{"formula": "Pt3TeSSe4", "case": "nanosheet", "xc": "PET-OMAD-S (machine-learned potential)", "formation energy per atom [eV atom⁻¹]": -0.3}
{"formula": "TaNbWS6", "sg": "Cm", "xc": "DFT-LDA", "remark": "doubtful: it includes the strain energy of another functional's geometry", "formation energy per atom [eV atom⁻¹]": -1.3}
{"formula": "ilmenite-type NaNbO3", "xc": "r²SCAN", "remark": "doubtful: it includes the strain energy of another functional's geometry", "formation energy per atom [eV atom⁻¹]": -2.7, "experiment": "NaNbO3 (Pbcm): formation enthalpy = -1315.9 kJ/mol, or -2.7277 eV/atom (298 K)"}
{"formula": "1T-TiTe2", "sg": "P-3m1, No. 164", "case": "nanosheet, 1 layer thick", "xc": "DFT-LDA", "remark": "doubtful: it includes the strain energy of another functional's geometry", "formation energy per atom [eV atom⁻¹]": -0.7}
{"formula": "Sn3SSe5", "sg": "P31m, No. 157", "xc": "PET-OMat-S+D3(BJ) (machine-learned potential)", "formation energy per atom [eV atom⁻¹]": -0.4}
{"formula": "Bi2TaSbO8", "sg": "Cm, No. 8", "xc": "GGA-PBEsol", "formation energy per atom [eV atom⁻¹]": -1.9}
{"formula": "ordered W0.5Mo0.5Te2", "sg": "Pmn2_1, No. 31", "case": "nanosheet, 1 layer thick", "xc": "DFT-LDA", "remark": "doubtful: it includes the strain energy of another functional's geometry", "formation energy per atom [eV atom⁻¹]": -0.1}
{"formula": "Fe2CoNi2", "sg": "Cm, No. 8", "xc": "GGA-PBE", "formation energy per atom [eV atom⁻¹]": 0.0}
{"formula": "WMo2S3Se3", "sg": "Cm, No. 8", "case": "nanosheet, 1 layer thick", "xc": "MACE-MPA-0+D3(BJ) (machine-learned potential)", "formation energy per atom [eV atom⁻¹]": -0.7}
{"formula": "PbSnO2Cl2", "sg": "Pc, No. 7", "case": "nanosheet, 1 layer thick", "xc": "rev-vdW-DF2", "formation energy per atom [eV atom⁻¹]": -1.3}
{"formula": "ordered TlAl0.5In0.5Se2", "sg": "I-42m, No. 121", "xc": "rev-vdW-DF2", "remark": "doubtful: it includes the strain energy of another functional's geometry", "formation energy per atom [eV atom⁻¹]": -0.6}
{"formula": "B6P5As", "sg": "Cm, No. 8", "xc": "r2SCAN+rVV10", "remark": "doubtful: it includes the strain energy of another functional's geometry", "formation energy per atom [eV atom⁻¹]": -0.4}
{"formula": "WSiGe", "sg": "Cmmm", "xc": "PET-OMAD-S (machine-learned potential)", "formation energy per atom [eV atom⁻¹]": -0.2}
{"formula": "Ti3GeO8", "sg": "Imm2, No. 44", "xc": "MACE-MPA-0 (machine-learned potential)", "formation energy per atom [eV atom⁻¹]": -2.8}
{"formula": "Sr3Zn6SbAs5", "sg": "P31m", "xc": "GGA-PBEsol", "formation energy per atom [eV atom⁻¹]": -0.6}
{"formula": "antifluorite Li2Se", "xc": "PBEsol+D3(BJ)", "formation energy per atom [eV atom⁻¹]": -1.3, "experiment": "formation enthalpy = -434.1 kJ/mol (298 K, average of two measurements, calorimetry)"}
{"formula": "SnGeSSe", "sg": "P21/m", "case": "sheet, 1 layer", "xc": "rev-vdW-DF2", "formation energy per atom [eV atom⁻¹]": -0.4}
{"formula": "L1₁-ordered PtCu", "xc": "GGA-PBEsol", "formation energy per atom [eV atom⁻¹]": -0.2}
{"formula": "ordered ZnS0.8Te0.2", "sg": "I-4m2, No. 119", "xc": "GGA-PBEsol", "formation energy per atom [eV atom⁻¹]": -0.7}
{"formula": "NbW3S4Se4", "sg": "Cm, No. 8", "xc": "rev-vdW-DF2", "formation energy per atom [eV atom⁻¹]": -0.8}
{"formula": "AlCl3", "sg": "C2/m", "xc": "PBE+D3(BJ)", "formation energy per atom [eV atom⁻¹]": -1.7, "experiment": "formation enthalpy = -696.22 kJ/mol (298 K)"}
{"formula": "CdZn5O6", "sg": "R3, No. 146", "xc": "MACE-MPA-0 (machine-learned potential)", "formation energy per atom [eV atom⁻¹]": -1.5}
{"formula": "NiAgAl2", "sg": "R-3m, No. 166", "xc": "MACE-MPA-0 (machine-learned potential)", "formation energy per atom [eV atom⁻¹]": -0.2}
{"formula": "ordered Sn0.5Ge0.25Si0.25", "sg": "P-4m2, No. 115", "xc": "GGA-PBE", "remark": "doubtful: it includes the strain energy of another functional's geometry", "formation energy per atom [eV atom⁻¹]": 0.1}
{"formula": "ScInGa2O6", "sg": "Cm, No. 8", "xc": "GGA-PBE", "remark": "doubtful: it includes the strain energy of another functional's geometry", "formation energy per atom [eV atom⁻¹]": -2.1}
{"formula": "AlIn5As6", "sg": "Cm", "xc": "PET-OMAD-S (machine-learned potential)", "formation energy per atom [eV atom⁻¹]": -0.2}
{"formula": "Hf2TiSe4Te2", "sg": "P3m1", "xc": "r2SCAN+D3(BJ)", "formation energy per atom [eV atom⁻¹]": -1.3}
{"formula": "ordered In0.5Ga0.5S0.5Se0.5", "sg": "R3m, No. 160", "case": "nanosheet, 1 layer thick", "xc": "PET-OMAD-S+D3(BJ) (machine-learned potential)", "formation energy per atom [eV atom⁻¹]": -0.4}
{"formula": "MgCuAl2", "sg": "Cmcm", "xc": "PET-MAD-S 1.6 (machine-learned potential)", "formation energy per atom [eV atom⁻¹]": -0.2, "experiment": "formation enthalpy = -63.22 kJ/mol, or -0.1638 eV/atom"}
{"formula": "ordered InP0.5As0.5", "sg": "I-42d, No. 122", "xc": "optB88-vdW", "remark": "doubtful: it includes the strain energy of another functional's geometry", "formation energy per atom [eV atom⁻¹]": -0.2}
{"formula": "MgSiO3", "sg": "C2/m, No. 12", "xc": "DFT-LDA", "remark": "doubtful: it includes the strain energy of another functional's geometry", "formation energy per atom [eV atom⁻¹]": -3.0, "experiment": "MgSiO3 (enstatite, Pbca): formation enthalpy = -1549 kJ/mol, or -3.2109 eV/atom (298 K)"}
{"formula": "monoclinic GaTe", "sg": "C2/m", "case": "sheet, 1 layer", "xc": "DFT-LDA", "remark": "doubtful: it includes the strain energy of another functional's geometry", "formation energy per atom [eV atom⁻¹]": -0.3}